{"formula": "LiSr2MnH6", "sg": "P-3m1", "xc": "r2SCAN+rVV10", "mean atomic volume [Å^3/atom]": 10.4}
{"formula": "aluminum orthoarsenate", "sg": "Cmcm", "xc": "HSE06", "mean atomic volume [Å^3/atom]": 10.5, "experiment": "AlAsO4 (P3121): volume = 13.63 Å³/atom (293 K, diffraction)"}
{"formula": "ruthenium tetraoxide", "sg": "I-43m", "case": "NSP calculation", "xc": "r2SCAN+rVV10", "mean atomic volume [Å^3/atom]": 16.4}
{"formula": "Cu2ScLiSb2", "sg": "R3m", "xc": "HSE06", "mean atomic volume [Å^3/atom]": 19.4}